RPA@r2SCAN run on GaO (space group F-43m, no. 216) finished: total-energy difference E − E_Immm = 691.5 meV per atom
TPSS run on AgBGeO4 (space group I-4, no. 82) finished: volume per atom = 11.8 Å3/atom
DFT (LDA) run on Cu3AsSe4 (space group P-43m, no. 215) finished: E_form = -0.12 eV/atom; vs experiment: Cu3AsSe4 (I-42m): formation enthalpy -0.19 eV per atom (at 298 K, by electromotive force measurements)
vdW-DF3-opt2 run on GeC2N4 (space group Pn-3m, no. 224) finished: E_form = 0.30 eV/atom
SevenNet-0 (machine-learned potential) run on BaAuSi3 (space group I4mm, no. 107) finished: c44 = 15.88 GPa, Poisson's ratio (Hill) = 0.404, speed of sound (longitudinal, polycrystalline) = 3.845 km/s, transverse acoustic velocity vT in polycrystalline form = 1.541 km/s, Debye temperature from elastic constants = 188.2 K
DFT-PBEsol run on ZrTi2Mo (space group P4/mmm) finished: lowest q = 0 optical phonon frequency ν_opt (minus sign if imaginary) = 87.91 cm-1
DFT-r2SCAN run on WC-type TaC finished: volume per atom = 11.5 Å3/atom; vs experiment: TaC (Fm-3m): volume 11.04 Å³/atom (diffraction)
DFT-r2SCAN run on Mg2YAu2 (space group I4/mmm, no. 139) (remark: without LO-TO splitting) finished: ω_max(Γ) = 332 cm-1
DFT-PBEsol run on AgF3 (space group P6322) finished: volume per atom = 13.6 Å3/atom
DFT-PBEsol run on Heusler TaCo2Al, (001) plane strained biaxially by -0.75% (remark: without LO-TO splitting) finished: ω_max(Γ) = 330 cm-1
optB88-vdW run on ordered Cd0.5Hg0.5S0.25Te0.75 (space group R3m, no. 160) finished: E_form = -0.27 eV/atom
r2SCAN0 run on stannite Cu2CdGeTe4, at 1 GPa (remark: doubtful) finished: computed Eg = 1.47 eV
HSE06@PBE run on CdP4 (space group P21/c, no. 14) finished: computed smallest direct gap = 1.017 eV; vs experiment: band gap 1.15 eV (monoclinic, polycrystal, thermal gap from electrical measurements, resistivity and Hall constant)
MN15-L run on ordered K0.5Na0.5ZnSb (space group P-3m1, no. 164) finished: mh* (harmonic average over directions) = 0.145 m_0
DFT-r2SCAN run on ordered Sc0.5In0.5N (space group Pmmn, no. 59) finished: E_form = -1.05 eV/atom
r2SCAN+SOC run on La2S3 (space group Pnma) finished: computed Eg = 1.31 eV; vs experiment: La2S3 (phase not stated): band gap 2.91 eV
DFT-r2SCAN run on Hf4GaPb (space group I422, no. 97), in the Hf4AlPb lattice finished: ⟨dNN⟩ = 2.855 Å, mean bond length between the Ga site and its 10 nearest neighbours = 2.908 Å
MACE-MPA-0 (machine-learned potential) run on BeCdGe2P4 (space group I-4) finished: bulk modulus = 67 GPa
HSE06+D3 run on 3R-MoSe2 (space group R3m, no. 160) finished: volume per atom = 20.1 Å3/atom
r2SCAN+SOC run on Hf2ZrRh (space group P4/mmm, no. 123), -1.6% [110] uniaxial strain finished: density of electronic states g(E) within roughly 0.2 eV on either side of the Fermi level = 0.872 states/eV per atom, Fermi velocity averaged over the Fermi surface = 3.432 10⁵ m/s, strain energy Es = 2.041 meV per atom, uniaxial stress (+ tensile, − compressive) = -2.128 GPa
PET-OMat-S (machine-learned potential) run on Cs2BaZn2Se3S (space group Cm, no. 8) finished: lowest q = 0 optical phonon frequency ν_opt (minus sign if imaginary) = 37.16 cm-1
r2SCAN+D3(BJ) run on Bi6WO12 (space group R-3, no. 148), [1-100], [11-20] shear strain component = +1.5% finished: average high-frequency dielectric constant = 6.026, isotropically averaged refractive index n(λ → ∞) = 2.455
DFT (LDA) run on SiBr2Cl (space group C2/m), at 0.5 GPa finished: volume per atom = 26.0 Å3/atom
PBEsol+SOC run on Mg2LuAs2 (space group P-3m1, no. 164), in the Mg2LaAs2 lattice finished: density of electronic states g(E) within roughly 0.2 eV on either side of the Fermi level = 0.434 states/eV per atom
r2SCAN+SOC run on phi-AgIn2 (space group I4/mcm, no. 140) finished: volume per atom = 22.4 Å3/atom; vs experiment: volume 22.17 Å³/atom (diffraction)
DFT-PBEsol run on LiClF6 (space group R-3) (remark: doubtful: it relaxed to a cell whose proportions differ from the given one's by over 8%) finished: bulk modulus = 8 GPa
PBEsol+DMFT run on Ba2TiTaO6 (space group P4/mmm, no. 123) finished: long-time d-shell moment in the paramagnet (maximum over sites) = 0.231 μ_B, largest instantaneous d-shell magnetic moment = 1.246 μ_B, quasiparticle mass enhancement = 1.306
DFT-PBEsol run on HgSbAs (space group P3m1, no. 156) finished: c13 = 31.58 GPa, c33 = 49.11 GPa, c44 = 17.91 GPa, Poisson's ratio (Hill) = 0.315, speed of sound (longitudinal, polycrystalline) = 2.698 km/s, transverse acoustic velocity vT in polycrystalline form = 1.403 km/s
MACE-MPA-0 (machine-learned potential) run on BeZn2OTe2 (space group P63mc, no. 186) finished: lowest q = 0 optical phonon frequency ν_opt (minus sign if imaginary) = -142.7 cm-1
DFT-r2SCAN run on ZrSc2Pt3Pd3In3 (space group Imm2, no. 44) finished: density of electronic states g(E) within roughly 0.4 eV on either side of the Fermi level = 0.486 states/eV per atom, highest zone-center phonon frequency of the computed cell = 223.4 cm-1
DFT-r2SCAN run on MgIn2Se4 (space group I-4, no. 82) finished: computed smallest direct gap = 1.893 eV
DFT-r2SCAN run on ordered Ba0.5Sr0.5Zn2 (space group Immm, no. 71) (remark: without LO-TO splitting) finished: ω_max(Γ) = 148 cm-1